Within DFT-PBEsol, orthorhombic Sr2Pt2Cd [Immm] is found to have a volume of 24 Å³ per atom. In the lab, Sr2Pt2Cd (Immm) shows a volume of 24.86 Å³/atom (293 K, diffraction).

tetragonal HfTi3 [P4/mmm] was studied in AM05, where its volume equals 18 Å³ per atom.

Within DFT-PBEsol, zinc blende SiGe [F-43m] is found to have a volume of 21 Å³ per atom.

hexagonal Ag6CTe [P-6m2] was studied in DFT-PBE, where its volume equals 20 Å³ per atom.

Within DFT-PBE, FeCo3 [Pmm2] is found to have a volume of 11 Å³ per atom.

tetragonal lead metastannate [P4mm] was studied in AM05, where its volume equals 14 Å³ per atom. Experiment gives PbSnO3 (Fd-3m) a volume of 15.39 Å³/atom (diffraction).

Within DFT (LDA), tetragonal ZnHgI4 [P-4m2] (-2.4% [100] uniaxial strain) is found to have a volume of 36 Å³ per atom.

rhombohedral BaPb3 [R-3m] was studied in DFT (LDA), where its volume equals 31 Å³ per atom.